Benchmark for LiAlSi (F-43m)

### Volume
| source | value | notes |
|---|---|---|
| revTPSS | 17.16 Å³/atom | calculated |
| AM05 | 17.29 Å³/atom | calculated |
| MACE-MPA-0+D3(BJ) (machine-learned potential) | 16.52 Å³/atom | calculated |
| DFT-PBE | 17.43 Å³/atom | calculated |
| rSCAN | 17.25 Å³/atom | calculated |
| LAK | 17.27 Å³/atom | calculated |
| DFT (LDA) | 16.61 Å³/atom | calculated |
| PET-OMat-S (machine-learned potential) | 17.43 Å³/atom | calculated |
| DFT-PBEsol | 17.11 Å³/atom | calculated |
| SevenNet-l3i5 (machine-learned potential) | 17.44 Å³/atom | calculated |
| PET-OMAD-S (machine-learned potential) | 17.1 Å³/atom | calculated |
| DFT-r2SCAN | 17.27 Å³/atom | calculated |
| PBEsol+D3(BJ) | 16.52 Å³/atom | calculated |
| DFT-HSE06 | 17.17 Å³/atom | calculated |
| expt. | 17.38 Å³/atom | diffraction |

### Lattice constant a
| source | value | notes |
|---|---|---|
| DFT-r2SCAN | 5.91 Å | calculated |
| DFT-PBEsol | 5.9 Å | calculated |
| expt. | 5.931 Å | diffraction |
| expt. | 5.922 Å | MgAgAs type |
| expt. | 5.93 Å | experimental value quoted from Pearson's Handbook |